At the r2SCAN+SOC level, the (11-20) surface of Sc2PBi (R-3m) (7.6 Å film) shows a surface energy of 1.16 J m⁻². According to r2SCAN, Ba4Au3 (C2/m) has an average distance d_avg from Au to the 6 nearest atoms of 3.315 Å. According to TM, ThTlAuSeS2 (Cmcm) has a hole effective mass m_h* harmonically averaged over directions of 0.723 m_e and a median energy of optical transitions of 4.315 eV. At the TASK level, a neutral Hg interstitial in BaHgSnS4 (Ama2) (28-atom cell) (remark: doubtful: the cells may differ in a second way, such as a distortion that only some of them made, so their differences needn't come from the stated change) shows a theoretical width of the largest electronic gap close to E_F of 2.493 eV and a theoretical HOMO-LUMO energy gap ΔE_HL of 2.493 eV. In the lab, undoped BaHgSnS4 (Ama2) shows a band gap of 2.77 eV (powder). At the PBEsol+DMFT level, AlMnPtTi (110) (F4̄3m, no. 216) (6.3 Å film) shows a theoretical electronic band gap of 0.00 eV. At the LDA level, S substituting for I (site 2 of 2) in InSnI3 (Cmcm) (1 in 18) shows a theoretical HOMO-LUMO energy gap ΔE_HL of 0.145 eV. At the r2SCAN+SOC level, AgW (Cmme, no. 67) shows a mean atomic volume of 16.5 Å3/atom. At the PBEsol level, AlCsSe₂ (001) (C2/c, no. 15) (11.1 Å film) shows an ionization potential (IP) of 5.20 eV. At the r2SCAN+D3(BJ) level, the Vac_{Ga}× defect (site 1 of 7) in Ga₇InSe₆Te₂ (P1, no. 1) (32-atom cell, from the pure elements) (remark: doubtful: it includes the strain energy of another functional's geometry) shows an energy of formation of 2.76 eV. According to HISS, Cd₃S₃TeZn (112̄0) (P3m1, no. 156) (4.1 Å film) has a theoretical E_g (direct) of 3.788 eV. At the OFR2 level, the Cr_{Mn} defect in Mn₂W (Fd3̄m, no. 227) (1 in 16) shows a DOS near E_F (about ±0.4 eV) of 1.278 states/eV per atom. At the HISS level, Sc4CoCu3 (P4/mmm) shows a net magnetic moment μ of 0.07 Bohr magnetons per atom. According to r2SCAN, a neutral Co vacancy in CaCoNiGe2 (I-4m2) (25-atom cell) has a DOS near E_F (about ±0.4 eV) of 0.487 states/eV per atom, a spin polarisation in the vicinity of the Fermi level of 5.97 %, a total spin moment per cell of 4.291 μB and a maximum site-projected spin moment of 1.069 μB. According to PBEsol, the (101) surface of Ta4MnSi (P4/mcc) (7.8 Å film) has a DOS near E_F (about ±0.2 eV) of 1.028 states/eV per atom. At the PBEsol level, a (001) film of RhPt2 (about 12 Å thick) shows a DOS near E_F (about ±0.2 eV) of 1.926 states/eV per atom. According to SOGGA, the Fe_{Mo} defect in Mo₂RhTa₃ (P4/mmm, no. 123) (1 in 8) has a DOS near E_F (about ±0.4 eV) of 0.655 states/eV per atom, a spin polarisation in the vicinity of the Fermi level of 1.16 %, a total spin moment per cell of 0.117 μB and a maximum site-projected spin moment of 0.184 μB. At the HSE06 level, the (010) surface of Bi3SbSe6 (P21/m) (4.1 Å film) shows an ionization potential (IP) of 5.73 eV. According to HSE06, CaLa₂Pd (001) (Pnma, no. 62) (9.6 Å film) has a vacuum work function of 3.02 eV. According to r2SCAN, AlNi₂Ta (110) (Fm3̄m, no. 225) (10.5 Å film) has a vacuum work function of 4.50 eV. At the MACE-MPA-0 (machine-learned potential) level, B₂CoFeLa (I4̄m2, no. 119) shows a heat of formation of -0.46 eV atom⁻¹. According to PBEsol, Ag₄LaMg₈ (I4/mmm, no. 139) has a compression modulus of 57 GPa. According to r2SCAN, La₂NiSn₄ (110) (Amm2, no. 38) (6.4 Å film) has a DOS near E_F (about ±0.2 eV) of 0.392 states/eV per atom. According to PBEsol, the Vac_{Ir}× defect in Ca₂IrSr (Cmcm, no. 63) (24-atom cell) has a DOS near E_F (about ±0.4 eV) of 0.587 states/eV per atom. At the TASK level, Cd₂SeTe₂Zn (100) (I4̄m2, no. 119) (6.6 Å film) shows a theoretical E_g (direct) of 2.542 eV. According to rMS-RPBEl, AgLa (Pnma, no. 62) (remark: doubtful: it includes the strain energy of another functional's geometry) has a heat of formation of -0.30 eV atom⁻¹. At the r2SCAN+SOC level, CaMgSn6 (P4/mmm) shows a DOS near E_F (about ±0.4 eV) of 0.429 states/eV per atom. According to PBEsol, Cu₅Pt (Cm, no. 8) has a DOS near E_F (about ±0.4 eV) of 0.391 states/eV per atom. According to r2SCAN+D3(BJ), Ba₂O₆RuSc (Fm3̄m, no. 225) (remark: not the ground state) has a maximum site-projected spin moment of 1.736 μB. In experiments on it, the ordered moment is 2.04 μB (for Ru, 3 K, neutron powder diffraction). At the r2SCAN level, VW3Pd2 (P4mm) shows a mean atomic volume of 15.1 Å3/atom. At the PBEsol level, AgCa₂Sn₄Zn₃ (C222, no. 21) shows a DOS near E_F (about ±0.4 eV) of 0.248 states/eV per atom. At the BEEF-vdW level, Hf2Zr3Ti5Zn10 (I4mm) (remark: doubtful: it includes the strain energy of another functional's geometry) shows a heat of formation of -0.19 eV atom⁻¹. According to PET-OMat-S (machine-learned potential), the Vac_{Nb}× defect in InMn₄Nb (F4̄3m, no. 216) (24-atom cell, from the pure elements) has an energy of formation of 3.73 eV.